First-principles data

DFT-PBEsol predicts that monoclinic Pb2CGe (No. 8) (-3% isotropic strain within the (100) plane) has an a-axis lattice constant of 14.19 Å, a unit-cell parameter b of 3.513 Å, a lattice parameter c of 11.12 Å, a crystal density of 9.052 g/cm³, a mean nearest-neighbour distance of 2.401 Å and a shortest bond length from C to its first coordination sphere of 2.220 Å.
DFT-PBE gives tetragonal HfAl2CaO6 (No. 123) (remark: without LO-TO splitting) an ω_max(Γ) of 811 cm-1.
In the lab, unstrained LiCl (phase not stated) shows an electronic permittivity of 2.68 (squared refractive index extrapolated from visible to infinite wavelength). DFT-PBEsol predicts that hexagonal LiCl (No. 186) (uniaxial [0001] strain of +0.8%) has a mean electronic dielectric constant ε_∞ of 2.489.
DFT-PBEsol predicts that rhombohedral MgGeN2 (No. 160) (+1.5% isotropic strain within the (0001) plane) has a strain energy of 5.356 meV per atom and a mean biaxial stress (tension positive) of 4.723 GPa.
DFT-r2SCAN predicts that trigonal ScBN2 (No. 156) (constrained to the AlBN2 lattice) has a computed smallest valence-to-conduction band gap at the same k-point of 2.069 eV.
When CaFe2P2 (I4/mmm) at ambient pressure is measured, a = 3.855, c = 9.985 Å (diffraction). DFT-PBEsol predicts that CaFe2P2 (I4/mmm) (at 2.5 GPa) has an a-axis lattice constant of 3.778 Å, a lattice parameter c of 9.496 Å, a crystal density of 5.235 g/cm³, a mean nearest-neighbour distance of 2.336 Å and a mean Ca-site bond distance (CN = 22) of 3.183 Å.
PET-OMAD-S (machine-learned potential) gives monoclinic ordered Hf0.25Zr0.75Si (No. 6) a volume per atom of 17.1 Å3/atom.
RPBE gives cubic CuNi (No. 221) an avg. Fermi velocity v_F of 2.174 10⁵ m/s and a largest local spin magnetic moment μ_spin of 0.168 μ_B.